First-principles data

r²SCAN gives the barium silver aluminum fluoride BaAg2AlF8 [P-1] an elastic stiffness C45 of 0.8 GPa, an elastic stiffness C46 of -1.4 GPa and an elastic stiffness C56 of -8.2 GPa.
HSE gives the scandium iron carbide Sc2FeC2 [C2/m] a computed bandgap of 0.00 eV.
r2SCAN+rVV10 predicts that C4H16ClI5N8S4 [P21/c] has a computed lowest direct bandgap of 2.23 eV and a computed E_gap with SO coupling of 2.00 eV.
r²SCAN predicts that intermetallic Sc3CuAl2 [P4/mmm] has a nearest-neighbour bond length d(Sc–Cu) of 2.79 angstrom and a nearest-neighbour bond length d(Sc–Al) of 2.95 angstrom.
HSE predicts that K2FeMo2O8·2H2O [P-1] has a largest magnitude of the magnetisation integrated over one Fe-centred atomic sphere of 3.48 μ_B.
r2SCAN+U shifted to the HSE06 gap gives CaU2O6 [Immm] a computed optical absorption onset relative to Eg of 0.32 eV, an energy at which direct absorption first reaches 10 per micrometre of 3.01 eV, a linear absorption coefficient (direct transitions, 589 nm) of 0.00 per μm and a limiting efficiency of a 0.5-micrometre-thick solar cell based on the direct absorption spectrum of 6.9 %.
r2SCAN+rVV10 gives Pb7SBr12 [R-3] an E_f of -0.96 eV atom⁻¹.
r²SCAN gives the cerium rhodium germanide CeRh6Ge4 [P-6m2] an average volume per atom of 15.6 Å³ per atom.
r2SCAN+rVV10 predicts that the tantalum sulfide TaS2 [R-3m] (remark: metallic, and in good metals electrons carry most of the heat) has a K/μ of 1.66, a longitudinal speed of sound of 3.54 km s⁻¹, a shear wave velocity of 2.05 km s⁻¹, an average elastic wave velocity vm of 2.27 km s⁻¹, a Debye temperature of 251 K and a minimum phonon thermal conductivity of 0.58 W m-1 K-1. Experiment gives TaS2 (2H, CDW state, P63/mmc) a Debye temperature of 249 K (single crystal, calorimetric, low-temperature specific heat).
r²SCAN predicts that intermetallic Ni2NbAl [P63/mmc] has an average QTAIM charge of Ni of -1.54 e, an average QTAIM charge of Nb of 1.24 e and an average QTAIM charge of Al of 1.84 e.
r²SCAN gives Cu3Ag [P4/mmm] a product of resistivity and electron mean free path along the least favourable axis of 8.20 ×10⁻¹⁶ Ω m².
r²SCAN gives YSc4Mg5 [P4/mmm] a main component Vzz of the EFG tensor at Y of -2.14 ×10²¹ V/m² and a η of the EFG at Y of 0.05.